DFT results

With LAK, we obtain for L12 ZrRh3 an orientation-averaged shear modulus G of 103 GPa, an E (polycrystalline average) of 264 GPa, an isotropic Poisson's ratio of 0.275, a stiffness matrix element C11 of 291 GPa, a stiffness matrix element C12 of 147 GPa and a stiffness matrix element C13 of 147 GPa.

Calculations on Ti3SiC2 MAX phase with r2SCAN+rVV10 yield an orientation-averaged shear modulus G of 151 GPa, an E (polycrystalline average) of 360 GPa, an isotropic Poisson's ratio of 0.195, a stiffness matrix element C11 of 388 GPa, a stiffness matrix element C12 of 92.5 GPa and a stiffness matrix element C13 of 108 GPa. In experiments on it, the shear modulus is 143.8 GPa, the Young's modulus is 322 GPa (298 K, ultrasonic sound velocities) and the Poisson's ratio is 0.2 (polycrystal).

Calculations on rhombohedral PrAlO3 with HSEsol yield an orientation-averaged shear modulus G of 126 GPa, an E (polycrystalline average) of 317 GPa, an isotropic Poisson's ratio of 0.254, a stiffness matrix element C11 of 380 GPa, a stiffness matrix element C12 of 149 GPa and a stiffness matrix element C13 of 108 GPa.

With rev-vdW-DF2, we obtain for CaZn2 [Imma, no. 74] an orientation-averaged shear modulus G of 24.1 GPa, an E (polycrystalline average) of 61.7 GPa, an isotropic Poisson's ratio of 0.280, a stiffness matrix element C11 of 105 GPa, a stiffness matrix element C12 of 15.8 GPa and a stiffness matrix element C13 of 35.8 GPa.

Calculations on chalcopyrite CuInSe2 with revPBE yield an orientation-averaged shear modulus G of 21.1 GPa, an E (polycrystalline average) of 55.2 GPa, an isotropic Poisson's ratio of 0.308, a stiffness matrix element C11 of 64.7 GPa, a stiffness matrix element C12 of 39.4 GPa and a stiffness matrix element C13 of 39.5 GPa. In experiments on it, the shear modulus is 21.81 GPa (polycrystal, 295 K, from pulse-echo speeds of sound), the Young's modulus is 68.8 GPa (chalcopyrite, ultrasound) and the Poisson's ratio is 0.35 (polycrystal, 295 K, from pulse-echo speeds of sound).

Calculations on ceria (CeO2) [Fm-3m] with revPBE+D3 yield an orientation-averaged shear modulus G of 73.3 GPa, an E (polycrystalline average) of 193 GPa, an isotropic Poisson's ratio of 0.318, a stiffness matrix element C11 of 338 GPa, a stiffness matrix element C12 of 97.1 GPa and a stiffness matrix element C13 of 97.1 GPa. Measurements on CeO2 (Fm-3m) find a shear modulus of 82.7 GPa (cubic fluorite, ceramic, ultrasonic shear sound speed and XRD density), a Young's modulus of 249 GPa (fluorite, polycrystal, 298 K), a Poisson's ratio of 0.311 (cubic), a C11 of 403 GPa (fluorite, single crystal, 298 K) and a C12 of 105 GPa (Brillouin scattering).

With rVV10, we obtain for NaCl-type TbN an orientation-averaged shear modulus G of 119 GPa, an E (polycrystalline average) of 286 GPa, an isotropic Poisson's ratio of 0.200, a stiffness matrix element C11 of 325 GPa, a stiffness matrix element C12 of 76.5 GPa and a stiffness matrix element C13 of 76.5 GPa.

With PBE+D3, we obtain for filled skutterudite PrRu4P12 an orientation-averaged shear modulus G of 106 GPa, an E (polycrystalline average) of 264 GPa, an isotropic Poisson's ratio of 0.252, a stiffness matrix element C11 of 316 GPa, a stiffness matrix element C12 of 108 GPa and a stiffness matrix element C13 of 108 GPa.

With AM05, we obtain for Ba [Im-3m] an orientation-averaged shear modulus G of 5.85 GPa, an E (polycrystalline average) of 14.3 GPa, an isotropic Poisson's ratio of 0.224, a stiffness matrix element C11 of 11.7 GPa, a stiffness matrix element C12 of 7.1 GPa and a stiffness matrix element C13 of 7.1 GPa. When it is measured, the shear modulus is 4.84 GPa, the Young's modulus is 12.4 GPa (BCC, 298 K), the Poisson's ratio is 0.28 (A2, 298 K), the C11 is 12.6 GPa (single crystal) and the C12 is 8 GPa (single crystal).

With r2SCAN0, we obtain for BaZnF4 [Cmc21] an orientation-averaged shear modulus G of 29.2 GPa, an E (polycrystalline average) of 76.2 GPa, an isotropic Poisson's ratio of 0.303, a stiffness matrix element C11 of 145 GPa, a stiffness matrix element C12 of 45.1 GPa and a stiffness matrix element C13 of 70.5 GPa.

With DFT-LDA, we obtain for AlB2-type TiB2 an orientation-averaged shear modulus G of 280 GPa, an E (polycrystalline average) of 630 GPa, an isotropic Poisson's ratio of 0.125, a stiffness matrix element C11 of 703 GPa, a stiffness matrix element C12 of 77.6 GPa and a stiffness matrix element C13 of 121 GPa. Experimentally, it has a shear modulus of 230 GPa (300 K), a Young's modulus of 550 GPa (ceramic, hot-pressed), a Poisson's ratio of 0.11 (polycrystal), a C11 of 690 GPa (single crystal), a C12 of 49 GPa (by resonant ultrasound spectroscopy, on a single crystal) and a C13 of 98.4 GPa (single crystal, 300 K, rectangular parallelepiped resonance).

Calculations on grossular garnet Ca3Al2Si3O12 with GGA-PBEsol yield an orientation-averaged shear modulus G of 101 GPa, an E (polycrystalline average) of 252 GPa, an isotropic Poisson's ratio of 0.242, a stiffness matrix element C11 of 307 GPa, a stiffness matrix element C12 of 90.3 GPa and a stiffness matrix element C13 of 90.3 GPa. When it is measured, the shear modulus is 106 GPa (cubic garnet, ceramic, 300 K, Brillouin spectroscopy), the Poisson's ratio is 0.234 (295 K, Voigt-Reuss-Hill average of measured elastic constants), the C11 is 321.7 GPa (grossular, garnet, single crystal, 298 K, 99 mol% grossular) and the C12 is 92.2 GPa (grossular garnet, single crystal, 300 K).